DFT results

Ti₄InC₂As (P6̄m2)
functional: PBEsol
bulk modulus K: 155 GPa

NaTlS (P3m1)
functional: N12
bulk modulus K: 12 GPa

Ba₃STe₂ (P3̄m1)
functional: PET-OMat-S (machine-learned potential)
bulk modulus K: 31 GPa

BaCu₄As₂ (Cmmm)
functional: MACE-MPA-0 (machine-learned potential)
bulk modulus K: 51 GPa

Rh₃Cu (P4/mmm)
functional: PET-OMAD-S (machine-learned potential)
bulk modulus K: 250 GPa

MoRu3Al2 (P4/mmm)
functional: HSE06
bulk modulus K: 246 GPa

ZrVInC (P-3m1)
functional: PET-OMAD-S (machine-learned potential)
bulk modulus K: 126 GPa

Cu2CdSiSTe2Se (Cm)
functional: PBEsol
bulk modulus K: 64 GPa

Rb₂PdH₆ (Fm3̄m)
functional: PBEsol
bulk modulus K: 15 GPa

YAgP (P6̄m2)
functional: PBEsol
bulk modulus K: 103 GPa

TlCu₃SeS (C2/m)
functional: PBEsol
bulk modulus K: 46 GPa

Au3N (Pm-3m)
functional: rev-vdW-DF2
bulk modulus K: 107 GPa

Sr2OBr2 (Ibam)
functional: PBEsol
bulk modulus K: 35 GPa

ordered In₀.₅Al₀.₅As₀.₇₅Sb₀.₂₅ (Pmm2)
functional: PET-OMat-S (machine-learned potential)
bulk modulus K: 53 GPa

ordered Mg₂Si₀.₅Ge₀.₅O₄ (P3m1)
functional: PET-OMat-S+D3(BJ) (machine-learned potential)
bulk modulus K: 117 GPa

Ga4SiGe3Te4 (Cm)
functional: rVV10
bulk modulus K: 33 GPa

CaRhZn (Imma)
functional: PBEsol
bulk modulus K: 96 GPa

ordered Na₀.₅Li₀.₅CuS (Imm2)
functional: PET-OMat-S+D3(BJ) (machine-learned potential)
bulk modulus K: 61 GPa

Sn2SSe3 (C2/m)
functional: r2SCAN+D3(BJ)
bulk modulus K: 32 GPa

ZnGa₂S₂Te₂ (C2)
functional: HISS
bulk modulus K: 45 GPa

CePdSb (P6₃/mmc)
functional: PET-OMat-S (machine-learned potential)
bulk modulus K: 72 GPa

ordered Mg₀.₅Zn₀.₅IrGa (P3̄m1)
functional: PET-MAD-S 1.6 (machine-learned potential)
bulk modulus K: 145 GPa

Ni₂SnO₄ (Fd3̄m)
functional: SevenNet-l3i5 (machine-learned potential)
remark: not the ground state
bulk modulus K: 143 GPa

CaMn₂Sb₂ (P2₁/m)
functional: PBEsol
bulk modulus K: 56 GPa
measured: CaMn2Sb2 (P-3m1): bulk modulus = 42 GPa (single crystal, single-crystal XRD in a diamond anvil cell below 5.4 GPa)

Hf2GaSi3 (R-3m)
functional: PET-OMAD-S (machine-learned potential)
bulk modulus K: 127 GPa

ordered Hf₁.₅Ti₀.₅CN (Cmmm)
functional: PBEsol
bulk modulus K: 263 GPa

ScTlSSe (P6̄m2)
functional: PBEsol
bulk modulus K: 53 GPa

Ta₂NbMoP₄ (P3m1)
functional: PBEsol
bulk modulus K: 216 GPa

ordered Ba₁.₅Sr₀.₅HfSe₃S (C2)
functional: MACE-MPA-0 (machine-learned potential)
bulk modulus K: 30 GPa

LiLaCoAl₂ (P4/mmm)
functional: PBEsol
bulk modulus K: 73 GPa

Al5P3Sb2 (I-4m2)
functional: PBEsol
bulk modulus K: 71 GPa

InAl₂Ga₄P₄Sb₃ (Cm)
functional: PBEsol
bulk modulus K: 65 GPa